Calculated properties

formula, space group, case, theory, remark, result, experiment
trigonal Ga2Al4N5P, No. 156, -, MS1, -, electronic DOS in a window of about ±0.4 eV centered on the Fermi energy 0.040 states/eV per atom, -
rhombohedral Sc8ZrC6, No. 148, at 1.5 GPa, PBEsol, -, electronic DOS in a window of about ±0.4 eV centered on the Fermi energy 0.529 states/eV per atom, -
Sn6Ge7Pb3, Pm, at 2 GPa, optB88-vdW, -, electronic DOS in a window of about ±0.4 eV centered on the Fermi energy 0.219 states/eV per atom, -
Ti2RhNiAg2Al2, F222, -, vdW-DF3-opt2, -, electronic DOS in a window of about ±0.4 eV centered on the Fermi energy 0.699 states/eV per atom; total energy with respect to the P-4m2-ordered phase 75.37 meV atom⁻¹, -
orthorhombic Ti3Ir2NiIn2Si, No. 38, Pm order with 55% unlike pairs, PBEsol, doubtful: a label or description may not fit the structure that was computed, electronic DOS in a window of about ±0.4 eV centered on the Fermi energy 0.521 states/eV per atom; total energy with respect to the Amm2-ordered phase 10.09 meV atom⁻¹, -
hexagonal Nb3ZrSi2Sn2, No. 187, -, PBEsol, doubtful, electronic DOS in a window of about ±0.4 eV centered on the Fermi energy 0.493 states/eV per atom, -
YC12, Fm-3m, on the lattice of YB12, OFR2, -, electronic DOS in a window of about ±0.4 eV centered on the Fermi energy 0.350 states/eV per atom, -
cubic Fe6GeO8, No. 225, at 6 GPa, N12, -, electronic DOS in a window of about ±0.4 eV centered on the Fermi energy 0.709 states/eV per atom; near-EF spin polarization -98.47 %; largest local magnetic moment (spin contribution) 1.927 μB, -
rhombohedral CoPd3Pt3, No. 160, spins alternating (11-20) planes, PBEsol, -, electronic DOS in a window of about ±0.4 eV centered on the Fermi energy 1.601 states/eV per atom; largest local magnetic moment (spin contribution) 1.779 μB, -
Nb2Pt2Se5Te3, P3m1, -, r2SCAN+rVV10, -, electronic DOS in a window of about ±0.4 eV centered on the Fermi energy 0.415 states/eV per atom; Voigt–Reuss–Hill shear modulus 23.98 GPa; VRH-averaged elastic modulus E 59.61 GPa; elastic constant C11 129.1 GPa; elastic constant C12 35.79 GPa; elastic constant C13 20.24 GPa, -
trigonal Ru6Al4CuNi, No. 156, on the lattice of Ru6Co4CuNi, HISS, -, electronic DOS in a window of about ±0.4 eV centered on the Fermi energy 0.425 states/eV per atom, -
monoclinic ordered Ti0.5Zr0.5N, No. 12, -0.8% uniaxial strain along [010], r2SCAN, -, electronic DOS in a window of about ±0.4 eV centered on the Fermi energy 0.385 states/eV per atom; strain-induced change in total energy 0.883 meV atom⁻¹; longitudinal stress in uniaxial tension (+) or compression (−) -3.162 GPa, -
monoclinic Ag2CuAu9, No. 12, +1.5% biaxial strain in the (100) plane, r2SCAN+SOC, -, electronic DOS in a window of about ±0.4 eV centered on the Fermi energy 0.263 states/eV per atom, -
tetragonal Mn2RuGa, No. 123, at 8 GPa, SCAN, -, electronic DOS in a window of about ±0.4 eV centered on the Fermi energy 0.478 states/eV per atom; largest local magnetic moment (spin contribution) 3.499 μB, -
tetragonal MnWB, No. 127, on the lattice of MoWB, PBEsol, -, electronic DOS in a window of about ±0.4 eV centered on the Fermi energy 0.765 states/eV per atom; near-EF spin polarization 13.68 %; Voigt–Reuss–Hill shear modulus 107.0 GPa; VRH-averaged elastic modulus E 256.1 GPa; elastic constant C11 317.1 GPa; elastic constant C12 76.55 GPa, -
cubic TaSTe, No. 216, -, r2SCAN, -, electronic DOS in a window of about ±0.4 eV centered on the Fermi energy 0.718 states/eV per atom, -
Ti9O17, P-1, -1% biaxial strain in the (010) plane, PBEsol, -, "electronic DOS in a window of about ±0.4 eV centered on the Fermi energy 0.477 states/eV per atom; strain-induced change in total energy 2.274 meV atom⁻¹; average in-plane normal stress (+ tensile, − compressive) -3.680 GPa", -
trigonal Nb3TiSi2Sn2, No. 156, -, AM05, -, electronic DOS in a window of about ±0.4 eV centered on the Fermi energy 0.527 states/eV per atom, -
trigonal TaMo3S7Te, No. 156, -, BEEF-vdW, -, electronic DOS in a window of about ±0.4 eV centered on the Fermi energy 0.242 states/eV per atom, -
BaPdRhGe2, F222, at 0.5 GPa, optPBE-vdW, -, electronic DOS in a window of about ±0.4 eV centered on the Fermi energy 0.567 states/eV per atom, -
tetragonal Zr4Ag3Au5, No. 107, -, r2SCAN, -, electronic DOS in a window of about ±0.4 eV centered on the Fermi energy 0.388 states/eV per atom, -
orthorhombic Ni3Ag5, No. 65, spins alternating (100) planes, r2SCAN, -, electronic DOS in a window of about ±0.4 eV centered on the Fermi energy 0.929 states/eV per atom; largest local magnetic moment (spin contribution) 0.491 μB, -
HfZrTa4Mo2C6, Pm, +0.75% biaxial strain in the (010) plane, HSE06, -, "electronic DOS in a window of about ±0.4 eV centered on the Fermi energy 0.172 states/eV per atom; strain-induced change in total energy 2.549 meV atom⁻¹; average in-plane normal stress (+ tensile, − compressive) 4.427 GPa", -
rhombohedral VPt2S6, No. 148, spins ferromagnetic, mBEEF, -, electronic DOS in a window of about ±0.4 eV centered on the Fermi energy 0.433 states/eV per atom; near-EF spin polarization 61.94 %; largest local magnetic moment (spin contribution) 1.519 μB, -
monoclinic Sr2HfBiO6, No. 14, -, r2SCAN, -, electronic DOS in a window of about ±0.4 eV centered on the Fermi energy 0.212 states/eV per atom, -
orthorhombic Ta5Ga6, No. 65, at 10 GPa, WC, -, electronic DOS in a window of about ±0.4 eV centered on the Fermi energy 0.415 states/eV per atom, -
triclinic ordered Hf0.5Ti0.5ZrO, No. 1, at 1.5 GPa, HSE03, -, electronic DOS in a window of about ±0.4 eV centered on the Fermi energy 0.270 states/eV per atom, -
tetragonal Ta2PtSiGe, No. 87, -, r2SCAN, -, electronic DOS in a window of about ±0.4 eV centered on the Fermi energy 0.480 states/eV per atom, -
Pd8CuAuIn6, I4/mmm, "-1.5% uniaxial strain along [100], other dimensions held", PBEsol, -, electronic DOS in a window of about ±0.4 eV centered on the Fermi energy 0.343 states/eV per atom; strain-induced change in total energy 2.748 meV atom⁻¹; longitudinal stress in uniaxial tension (+) or compression (−) -3.518 GPa, -
SnMoO4, I41md, -, mBEEF, -, electronic DOS in a window of about ±0.4 eV centered on the Fermi energy 0.151 states/eV per atom; near-EF spin polarization 99.92 %; largest local magnetic moment (spin contribution) 1.815 μB, -
CdI2-type FeBr2, P-3m1, spins parallel, LDA, -, electronic DOS in a window of about ±0.4 eV centered on the Fermi energy 0.927 states/eV per atom; near-EF spin polarization -93.39 %; largest local magnetic moment (spin contribution) 3.375 μB, "FeBr2 (CdI2-type, P-3m1): ordered moment = 4.4 μB (for Fe)"
Ta4MoSSe9, R3m, +2.4% biaxial strain in the (0001) plane, r2SCAN+rVV10, -, "electronic DOS in a window of about ±0.4 eV centered on the Fermi energy 0.535 states/eV per atom; strain-induced change in total energy 17.02 meV atom⁻¹; average in-plane normal stress (+ tensile, − compressive) 5.074 GPa", -